Computed values

Within DFT-r2SCAN, MgV2O5 [Cmcm] (+1.12% shear strain between [001] and [100]) is found to have a magnetic moment per atom of 0.25 μ_B/atom.

CdBAsO5 [P3121] was studied in DFT-r2SCAN, where its volume equals 11.2 A^3/atom.

SrSiF6 [R-3] was studied in PET-MAD-S 1.6 (machine-learned potential) (remark: doubtful: it relaxed to a cell whose proportions differ from the given one's by over 8%), where its formation energy from the elements equals -3.80 eV/atom.

CaCo2Pb2 [I4/mmm] was studied in DFT (LDA), where its DOS within ~0.2 eV of E_F equals 0.641 states/eV per atom.

Ca8Ni3Pb [Pm] was studied in DFT-r2SCAN, where its formation energy from the elements equals -0.14 eV/atom.

Al5InP2As4 [P3m1] (+2% uniaxial strain along [1-100], other dimensions held) was studied in DFT-PBEsol, where its harmonic mean of the directional hole effective masses equals 0.258 m0, its E_strained − E_unstrained equals 3.641 meV/atom and its σ (uniaxial, tension positive) equals 2.549 GPa.

Within PET-MAD-S 1.6+D3(BJ) (machine-learned potential), 3R-WS2 (+4.5% shear strain between [1-100] and [11-20]) is found to have an E_strained − E_unstrained of 10.61 meV/atom and a τ_shear of 4.277 GPa.

C6H10Br2HgN2S4 [P-1] (at 3 GPa) was studied in SCAN+rVV10, where its theoretical direct band gap equals 3.103 eV.

MgZnHg4S6 [Cm] was studied in DFT-PBEsol, where its formation energy from the elements equals -0.48 eV/atom.

ZnInPSe [R3m] was studied in MACE-MPA-0+D3(BJ) (machine-learned potential), where its bulk elastic modulus equals 67 GPa.

Within HSE06+D3(BJ), 1T-SiTe2 [P-3m1] (remark: doubtful: the k-mesh, or the interpolation on it, may be too coarse) is found to have a DOS within ~0.2 eV of E_F of 0.309 states/eV per atom and a mean magnitude of the group velocity on the Fermi surface of 5.612 10⁵ m/s.

InGaZnO4 [R3m] (+1.5% biaxial strain in the (10-10) plane) was studied in DFT-HSE06, where its theoretical direct band gap equals 2.860 eV, its E_strained − E_unstrained equals 4.112 meV/atom and its average of the two in-plane principal stresses (tension taken as positive) equals 3.820 GPa. In the lab, unstrained InGaZnO4 (R-3m) shows a band gap of 3.5 eV (single crystal).

Within DFT-r2SCAN, Ni4AgSn [C2/m] (remark: doubtful: the average over energy may be far from the value at the Fermi level itself, and can even change the other way) is found to have a DOS within ~0.2 eV of E_F of 0.849 states/eV per atom.

Ca2NiCd3Ga4 [P-4m2] was studied in DFT-PBEsol (remark: without LO-TO splitting), where its highest-frequency Γ mode without LO–TO splitting equals 216 cm⁻¹.

Within rev-vdW-DF2, CdV2S6 [C2/m] is found to have a volume of 18.8 A^3/atom.

ErFeC2 [Amm2] was studied in DFT-HSE06 (remark: doubtful), where its volume equals 12.3 A^3/atom.

Within DFT-PBEsol, Ba2IrO4 [P4/mmm] is found to have a maximum spin magnetic moment on a single atom of 1.530 Bohr magnetons. Experiment gives Ba2IrO4 (I4/mmm) an ordered moment of 0.34 μB (for Ir, muon spin rotation).

Ga4In4P5As3 [Pmm2] was studied in DFT-PBEsol, where its volume equals 23.6 A^3/atom.

Ca3MgZn2N2Sb2 [Pm] was studied in DFT-PBEsol, where its formation energy from the elements equals -0.68 eV/atom.

Ti4Si3Ge [P2/m] was studied in DFT-r2SCAN, where its a-axis lattice constant equals 4.320 Å, its lattice parameter b equals 3.643 Å, its c-axis lattice parameter equals 7.574 Å, its volumetric mass density equals 4.862 g/cm^3, its average distance from each atom to its closest neighbor equals 2.614 Å and its β (conventional cell) equals 93.43 degrees.

CdRuNi2C [P4/mmm] (+4.5% uniaxial strain along [100], other dimensions held) was studied in r²SCAN+rVV10, where its DOS within ~0.2 eV of E_F equals 0.430 states/eV per atom, its E_strained − E_unstrained equals 22.79 meV/atom and its σ (uniaxial, tension positive) equals 12.70 GPa.

C8H16N2O8S2 [P-1] (-1.5% uniaxial strain along [001]) was studied in r²SCAN+D3(BJ) (remark: doubtful: two programs disagree under rVV10), where its harmonic mean of the directional hole effective masses equals 7.660 m0.

SrLa2HfO6 [R-3] was studied in GW (G₀W₀@r²SCAN), where its theoretical direct band gap equals 5.922 eV.

Within DFT-PBEsol, V6SnGe [Pm-3] is found to have a DOS within ~0.2 eV of E_F of 1.488 states/eV per atom, an arithmetic mean of the Voigt and Reuss shear moduli of 47.91 GPa, a Hill-averaged Young's modulus of 132.4 GPa, an elastic tensor component C11 of 266.8 GPa, an elastic tensor component C12 of 146.8 GPa and an elastic tensor component C44 of 41.21 GPa.

C10H8N2 [P21/c] was studied in BEEF-vdW, where its volume equals 11.6 A^3/atom. As measured, C10H8N2 (P21/c) has a volume of 10.67 Å³/atom (100 K, diffraction).

Within DFT-PBEsol, AuIn2 [Pnma] (-1.6% biaxial strain in the (100) plane) is found to have an E_strained − E_unstrained of 4.267 meV/atom and an average of the two in-plane principal stresses (tension taken as positive) of -1.596 GPa.

Mg2Zr2Sc [I4/mmm] was studied in SevenNet-0 (machine-learned potential) (remark: doubtful: it relaxed to a cell whose proportions differ from the given one's by over 8%), where its lowest optical phonon frequency at Γ (imaginary shown as negative) equals 55.42 cm⁻¹.

Ga7N2P5 [I-4m2] (+2.25% uniaxial strain along [001]) was studied in DFT-PBEsol (remark: doubtful: the gap is so narrow that the bands may be inverted), where its electron band mass equals 0.06 m0.

V3Nb3Ge2Si [P-62m] was studied in DFT-PBEsol, where its DOS within ~0.2 eV of E_F equals 0.886 states/eV per atom, its spin polarization near E_F equals -27.49 % and its maximum spin magnetic moment on a single atom equals 0.776 Bohr magnetons.

Within DFT-HSE06, Mg3N2 [P-3m1] (+3% biaxial strain in the (11-20) plane) is found to have a volume of 11.8 A^3/atom.

anti-Ruddlesden–Popper Ca4As2O [I4/mmm] was studied in DFT-PBEsol, where its arithmetic mean of the Voigt and Reuss shear moduli equals 43.81 GPa, its Hill-averaged Young's modulus equals 106.2 GPa, its Hill-averaged Poisson ratio equals 0.213, its polycrystalline longitudinal sound velocity equals 5.866 km s⁻¹ and its aggregate shear-wave velocity V_S equals 3.544 km s⁻¹.

Within rVV10, C6H4Br2O2S [Pc] is found to have a theoretical band gap of 2.63 eV.